Calculated properties

Task: estimate the DFT-PBE result for the cesium sodium selenide Cs$_{5}$NaSe$_{3}$ (space group P$\bar{6}$2m).
Answer: calculated direct band gap 1.170 eV

Q: What does DFT-PBEsol give for ordered Al$_{1.5}$Ga$_{0.5}$O$_{3}$ (space group R3) (+2% isotropic strain within the (0001) plane)?
A: The calculated direct band gap is 4.323 eV.
In experiments on Al1.5Ga0.5O3 (alloy, R-3c), the band gap is 7.88 eV (film, XPS energy-loss onset).

Task: estimate the HSE03 result for the lithium cobalt rhodium oxide Li$_{2}$CoRhO$_{4}$ (space group C2/m).
Answer: calculated direct band gap 2.912 eV

Q: What does hybrid DFT (HSE06) give for defect pyrochlore AgTaO$_{3}$ (+2.4% isotropic strain within the (110) plane)?
A: The calculated direct band gap is 2.974 eV.

Task: estimate the GLLB-SC result for ordered In$_{0.5}$Al$_{0.5}$N (space group R$\bar{3}$m) (+0.5% isotropic strain within the (0001) plane).
Answer: calculated direct band gap 3.530 eV
When In0.5Al0.5N (alloy, wurtzite, P63mc) is measured, the optical gap is 2.56 eV (film, sputtered on sapphire, degenerate n-type 10^20-10^21 cm-3, Burstein-Moss shifted).

Q: What does hybrid DFT (HSE06) give for LaAgOS (space group P3m1) (under 1 GPa)?
A: The calculated direct band gap is 1.070 eV.

Task: estimate the rev-vdW-DF2 result for the zinc tin oxide ZnSn$_{3}$O$_{4}$ (space group P4mm) (under 2 GPa).
Answer: calculated direct band gap 1.542 eV

Q: What does HSE06@PBE give for zinc-blende GaAs (space group F$\bar{4}$3m) (-1% uniaxial strain parallel to [111])?
A: The calculated direct band gap is 1.248 eV.
As measured, unstrained GaAs (cubic, F-43m) has a band gap of 1.35 eV.

Task: estimate the DFT-PBE result for CdZnC$_{4}$N$_{4}$S$_{4}$ (space group I$\bar{4}$) (biaxially strained by +2.4% in the (001) plane, cell otherwise fixed).
Answer: calculated direct band gap 3.881 eV

Task: estimate the hybrid DFT (HSE06) result for CdAlS$_{2}$Cl (space group P2/m).
Answer: calculated direct band gap 2.784 eV

Q: What does DFT (LDA) give for the titanium tin sulfide TiSnS$_{4}$ (space group I$\bar{4}$) (under uniaxial strain of +3% in the [001] direction, other dimensions fixed)?
A: The calculated direct band gap is 1.000 eV.

Task: estimate the HSE06@PBE result for the gallium aluminum nitride Ga$_{2}$AlN$_{3}$ (space group P3m1) (+0.5% isotropic strain within the (0001) plane).
Answer: calculated direct band gap 3.408 eV
Experimentally, Ga2AlN3 (alloy, P63mc) has a band gap of 4.09 eV (film, photoluminescence peak).